{"compound": "tetragonal RuSrO3", "space_group": "I4/mcm, #140", "system": "biaxial ε∥ = +2%, (001) plane", "method": "MACE-MPA-0 (machine-learned potential)", "average volume per atom [Å^3/atom]": 12.8, "experimental value": "unstrained RuSrO3 (Pnma): volume = 12.08 Å³/atom (diffraction)"}
{"compound": "monoclinic SnSiO4", "space_group": "P2, #3", "system": "at 6 GPa", "method": "DFT (PBEsol)", "average volume per atom [Å^3/atom]": 11.0}
{"compound": "rhombohedral AlFeLa2O6", "space_group": "R-3, #148", "method": "MACE-MPA-0 (machine-learned potential)", "average volume per atom [Å^3/atom]": 11.9}
{"compound": "orthorhombic AuCuBrI", "space_group": "Pmm2, #25", "method": "vdW-DF-cx", "average volume per atom [Å^3/atom]": 28.7}
{"compound": "orthorhombic TaSi3C2Ge2", "space_group": "Cmm2, #35", "system": "at 5 GPa", "method": "GFN1-xTB (tight binding)", "average volume per atom [Å^3/atom]": 14.9}
{"compound": "rhombohedral Hg2SeTe", "space_group": "R3m, #160", "system": "biaxial ε∥ = +3%, (10-10) plane", "method": "MACE-MPA-0+D3(BJ) (machine-learned potential)", "average volume per atom [Å^3/atom]": 33.4}
{"compound": "orthorhombic Ti2ZrHfO8", "space_group": "C222, #21", "system": "biaxial ε∥ = -0.75%, (001) plane", "method": "PBEsol+U", "average volume per atom [Å^3/atom]": 12.7}
{"compound": "trigonal SnCuAg", "space_group": "P3m1, #156", "method": "MACE-MPA-0 (machine-learned potential)", "average volume per atom [Å^3/atom]": 19.1}
{"compound": "hexagonal In4Pt4Eu", "space_group": "P63/mmc, #194", "method": "PBE+U", "average volume per atom [Å^3/atom]": 21.4}
{"compound": "rock-salt GeSe", "method": "PET-MAD-S 1.6 (machine-learned potential)", "average volume per atom [Å^3/atom]": 22.4, "experimental value": "GeSe (Pnma): volume = 22.57 Å³/atom (diffraction)"}
{"compound": "monoclinic Ge4Sb3Br3", "space_group": "P21/m, #11", "method": "rev-vdW-DF2", "average volume per atom [Å^3/atom]": 29.1}
{"compound": "orthorhombic PdPt3Fe4", "space_group": "Cmmm, #65", "system": "biaxial ε∥ = +1%, (010) plane", "method": "PET-OMat-S (machine-learned potential)", "average volume per atom [Å^3/atom]": 14.1}
{"compound": "cubic Mn", "space_group": "Im-3m, #229", "method": "CHGNet 0.3.0 (machine-learned potential)", "remark": "not the ground state", "average volume per atom [Å^3/atom]": 10.9, "experimental value": "Mn (I-43m): volume = 12.21 Å³/atom (298 K, diffraction)"}
{"compound": "hexagonal NbTaN2", "space_group": "P-6m2, #187", "system": "biaxial ε∥ = -1.2%, (0001) plane", "method": "MACE-MPA-0 (machine-learned potential)", "average volume per atom [Å^3/atom]": 10.7}
{"compound": "SrSc2PbO6", "space_group": "P4/mmm", "system": "at 3 GPa", "method": "MACE-MPA-0 (machine-learned potential)", "average volume per atom [Å^3/atom]": 13.8}
{"compound": "orthorhombic GaAlAsBi", "space_group": "Pmm2, #25", "system": "[001] axis strained uniaxially by +2%", "method": "PET-OMAD-S (machine-learned potential)", "average volume per atom [Å^3/atom]": 27.2}